Calculated properties

* BaSiN2 (C2/c): HSE06 hybrid DFT calculated VBM–CBM gap 3.32 eV [expt.: BaSiN2 (Cmce): band gap = 4.1 eV (powder, diffuse reflectance)]
* shcherbinaite (vanadium(V) oxide): an optimally tuned hybrid calculated VBM–CBM gap 3.45 eV [expt.: optical gap = 2.3 eV (orthorhombic layered (Pmmn), single crystal, 300 K, transmission EELS)]
* Ra2SrMoO6 (C2/m): HSE06 hybrid DFT calculated VBM–CBM gap 3.51 eV
* AgNO (C2/m): HSE06 hybrid DFT calculated VBM–CBM gap 2.53 eV
* LiLu5Ti2O12 (P2_1/c): r²SCANh calculated VBM–CBM gap 4.77 eV
* La2LuAlO6 (R-3): DD-r²SCANH with spin-orbit coupling calculated VBM–CBM gap 7.03 eV
* SiIF5 (Cm): r²SCAN+D4 calculated VBM–CBM gap 2.56 eV
* Ti4As3 (I-43d): r2SCAN meta-GGA calculated VBM–CBM gap 0.00 eV
* MgH(BH4) (I212121): HSE06 hybrid DFT calculated VBM–CBM gap 6.46 eV
* HgPdS2 (I4_1/a): HSE06 hybrid DFT calculated VBM–CBM gap 1.41 eV
* Li5CuS3 (I-4m2): an optimally tuned hybrid with spin-orbit coupling calculated VBM–CBM gap 4.08 eV
* Bi3ThO4F5 (P21/m): r2SCAN meta-GGA calculated VBM–CBM gap 3.95 eV
* Cs6PtSeI2 (P4mm): DD-r²SCANH with spin-orbit coupling calculated VBM–CBM gap 3.16 eV
* rubidium hexafluoroantimonate (RbSbF6) (Fm-3m): r2SCAN meta-GGA calculated VBM–CBM gap 6.65 eV
* Na2HgMoF4 (I4/mmm): HSE06 hybrid DFT calculated VBM–CBM gap 1.72 eV
* 4H-aluminum nitride (P6_3mc): HSE06 hybrid DFT calculated VBM–CBM gap 5.31 eV [expt.: AlN (4H, P63mc): band gap = 5.9 eV (film, 298 K, approximate value, epitaxial layer on 4H-SiC, reflectance spectra)]